Calculated properties

Within DFT-PBE, Ga3AlO6 in Cm (at 10 GPa) is found to have a volume per atom of 10 Å3/atom.
Within EAM (force field), CoNiCu in P3m1 is found to have a volume per atom of 11 Å3/atom.
In experiments on unstrained BeCl2 (Ibam), the volume is 22.58 Å³/atom (diffraction). Within PET-OMat-S+D3(BJ) (machine-learned potential), alpha-BeCl2 in Ibam (+2.4% biaxial strain in the (001) plane) is found to have a volume per atom of 23 Å3/atom.
Within r2SCAN+rVV10, Pb3ZrTi2O9 in P-3m1 is found to have a volume per atom of 13 Å3/atom.
Within DFT-PBEsol, Mg3ZnS4 in Pm-3m (-1.5% biaxial strain in the (001) plane) is found to have a volume per atom of 17 Å3/atom.
Within DFT-PBEsol, trigonal AuCuSn2 in P3m1 (-3.6% biaxial strain in the (0001) plane) is found to have a volume per atom of 20 Å3/atom.
In the lab, C (Fd-3m) shows a volume of 5.67 Å³/atom (303 K, diffraction). BC8 C was studied in LAK, where its volume per atom equals 6 Å3/atom.
Within MACE-MPA-0 (machine-learned potential), W2MoSi6 in C222 (+0.75% biaxial strain in the (001) plane) is found to have a volume per atom of 14 Å3/atom.